First-principles data

## CrPt3Te8 (C2/m)
hybrid DFT (HSE06) results
calculated E_g: 0.00 eV

## Cs3RbK2Sb2 (P3m1)
hybrid DFT (HSE06) results
calculated E_g: 0.74 eV

## GaScRbF7 (Amm2), uniaxially strained by +2.4% along [001]
DFT (r2SCAN) results
calculated E_g: 5.66 eV

## Cs4TaSb3N8 (P-4)
B3LYP results
calculated E_g: 3.05 eV

## Bi2Ca5O2 (P4/mmm), biaxially strained by +2.4% in the (001) plane
DFT (r2SCAN) results
calculated E_g: 1.27 eV

## ordered Mg0.5Hg0.25Zn0.25S (R3m), same cell size and shape as Cd2HgZnS4
hybrid DFT (HSE06) results
calculated E_g: 1.93 eV

## ordered RbTe0.75Se0.25 (Pm)
WC results
calculated E_g: 0.79 eV

## AgPd2La2 (Cmmm), biaxially strained by -1% in the (001) plane
r2SCAN-L results
calculated E_g: 0.00 eV

## InSiS3 (P-31m), +3% uniaxial deformation along [1-100], cell otherwise fixed
HSE06+D3 results
calculated E_g: 2.13 eV

## NbOBr2I (C2)
evGW0@r2SCAN results
calculated E_g: 2.87 eV

## GaHg2AgTe4 (I-4)
DFT (r2SCAN) results
remark: doubtful: so small a gap may close between the k-points
calculated E_g: 0.10 eV

## wurtz-stannite Cu2MgSiS4, biaxially strained by +0.75% in the (100) plane
hybrid DFT (HSE06) results
calculated E_g: 3.07 eV
lab value: unstrained Cu2MgSiS4 (Pmn21): band gap = 3.2 eV (powder, UV/Vis/NIR diffuse reflectance)

## Ba3Ag2P4 (C2/m)
rev-vdW-DF2 results
calculated E_g: 0.00 eV

## HfOI2 (R3m), at a pressure of 1 GPa
HSE06+D3 results
calculated E_g: 1.87 eV

## MgRbAs (P4/nmm)
hybrid DFT (HSE06) results
calculated E_g: 1.78 eV

## ordered Mg0.25Hg0.75Se0.75Te0.25 (Pmm2)
N12 results
calculated E_g: 0.00 eV